Computed values

BLYP run on VCrRu2 (P4/mmm, tetragonal) finished: D(E) averaged from about 0.4 eV below to about 0.4 eV above EF = 1.319 states/eV per atom, spin polarization around the Fermi energy = 50.23 %, largest local spin magnetic moment μ_spin = 2.387 μ_B
PET-OMAD-S (machine-learned potential) run on In2SbBi (P-4m2, tetragonal) finished: elastic constant C44 = 23.50 GPa, Poisson's ratio νH in the Hill approximation = 0.293, polycrystalline longitudinal sound velocity = 3.044 km/s, vt (polycrystal) = 1.647 km/s, θD from elastic constants = 165.4 K
r²SCAN run on ordered Sc0.5Al0.5N (P3m1, trigonal), -0.75% uniaxial strain parallel to [11-20] finished: unit-cell parameter a = 3.321 Å, cell parameter along the c axis = 5.203 Å, mass per unit volume = 3.356 g/cc, mean NN distance = 1.937 Å, minimum first-shell distance around Sc = 2.024 Å, first-shell Sc bond distance (max.) = 2.162 Å
PET-OMat-S (machine-learned potential) run on gamma-Si3N4 (Fd-3m), +4.5% uniaxial strain along [111] finished: Tr(κL)/3 at 300 K = 60.45 W/mK, phonon thermal conductivity κph in the plane normal to c at 300 K = 63.70 W/mK, lattice thermal conductivity κL along c at 300 K = 53.93 W/mK, average lattice thermal conductivity of the isotopically pure crystal at 300 K = 61.53 W/mK; vs expt.: unstrained Si3N4 (P63/m): thermal conductivity 29 W/(m K) (ceramic, hot-pressed sintered body), thermal conductivity 69 W/(m K) (in the basal plane, 300 K); unstrained Si3N4 (β, P63/m): thermal conductivity 180 W/(m K) (along c, from thermal diffusivity)
GGA-PBEsol run on Mg2LaYPd2Si4 (C222, orthorhombic) finished: K0 = 105 GPa
GGA-PBEsol run on Sr4TiSnO8 (C2/m, monoclinic) finished: K0 = 128 GPa
GGA-PBEsol run on GaAl2As3 (I-4m2, tetragonal), at a pressure of 2 GPa finished: volume per atom = 22.4 Å^3/atom
GGA-PBEsol run on TiTaNbAl (F-43m, cubic), same cell size and shape as TiTaMoAl (remark: without LO-TO splitting) finished: top zone-centre optical mode = 331 1/cm
mBEEF run on AlGaNP (P1, triclinic), +1.5% uniaxial strain parallel to [100] finished: calculated energy gap = 0.00 eV
r2SCAN+SOC run on Au2AgNiIn2 (C2), +2% biaxial strain in the (010) plane finished: D(E) averaged from about 0.2 eV below to about 0.2 eV above EF = 0.412 states/eV per atom
r²SCAN run on Hg4S2SeTe (Amm2, orthorhombic) finished: mass per unit volume = 7.635 g/cc, mean NN distance = 2.625 Å, unit-cell parameter a = 4.353 Å, length of lattice vector b = 8.710 Å, cell parameter along the c axis = 12.31 Å, average nearest-neighbor distance at the 4-coordinate Hg site = 2.669 Å
r²SCAN run on VNi5 (P4/mmm) finished: lowest Γ-point phonon frequency excluding acoustic modes (imaginary reported as negative) = 111.6 1/cm
PET-OMAD-S (machine-learned potential) run on PtCd3 (P4/mmm, tetragonal) finished: K0 = 88 GPa
HSE run on BaPt5 (P6/mmm, hexagonal) finished: calculated energy gap = 0.00 eV
GGA-PBEsol run on BaO (barium oxide) (P6_3mc, hexagonal) finished: static dielectric constant ε0 = 20.9; vs expt.: BaO (Fm-3m): static permittivity 34 (at 248 and 333 K, 600 MHz)
r²SCAN run on HfWRuC (P-6m2, hexagonal) finished: intrinsic resistivity at 300 K = 34.7 uOhm cm
GGA-PBEsol run on IrBiTe (Pca2_1, orthorhombic) finished: K0 = 125 GPa
PET-OMat-S (machine-learned potential) run on ordered Cd0.75Hg0.25S (Cmmm, orthorhombic), same cell size and shape as Mg3HgS4 finished: lowest Γ-point phonon frequency excluding acoustic modes (imaginary reported as negative) = 40.37 1/cm
PET-OMAD-S (machine-learned potential) run on ordered In0.75Ga0.25Sb (I-42m, tetragonal) (remark: without LO-TO splitting) finished: top zone-centre optical mode = 199 1/cm
r2SCAN+SOC run on K2HgGeSe4 (I-42m, tetragonal) finished: calculated energy gap = 1.74 eV
GGA-PBEsol run on Ti4Ni3PtGe4 (P-43m, cubic) finished: volume per atom = 15.3 Å^3/atom
PET-MAD-S 1.6 (machine-learned potential) run on OsIr3 (Cmmm, orthorhombic) finished: E_form = 0.06 eV atom⁻¹
PET-OMat-S (machine-learned potential) run on HfRhPtMg (I-4m2, tetragonal) finished: elastic constant C44 = 79.62 GPa, Poisson's ratio νH in the Hill approximation = 0.332, polycrystalline longitudinal sound velocity = 4.379 km/s, vt (polycrystal) = 2.196 km/s, θD from elastic constants = 287.3 K
r²SCAN run on NiPd5GeSi2 (Amm2, orthorhombic) finished: intrinsic resistivity at 300 K = 19.1 uOhm cm
M08-HX run on Li2InAlSeS3 (P1, triclinic), +0.8% (001) biaxial strain finished: calculated energy gap = 5.94 eV
WC run on MgHg2SSe2 (P3m1, trigonal) finished: calculated energy gap = 0.00 eV
PET-OMAD-S (machine-learned potential) run on Tl2In3Br3I2 (C2/m, monoclinic) finished: E_form = -0.68 eV atom⁻¹
GGA-PBEsol run on Ti4InAlC2 (P-6m2, hexagonal) finished: volume per atom = 14.1 Å^3/atom
B3LYP run on Li2PbSe3 (Imm2, orthorhombic) finished: lowest Γ-point phonon frequency excluding acoustic modes (imaginary reported as negative) = 54.64 1/cm
GGA-PBEsol run on NaBaHgSb (F-43m, cubic) finished: K0 = 29 GPa
GGA-PBEsol run on Sc4Au3In (R-3m, rhombohedral), at a pressure of 1.5 GPa finished: volume per atom = 19.3 Å^3/atom
TM run on Hf2S2SeTe (P3m1, trigonal) (remark: doubtful: it includes the strain energy of another functional's geometry) finished: E_form = -1.39 eV atom⁻¹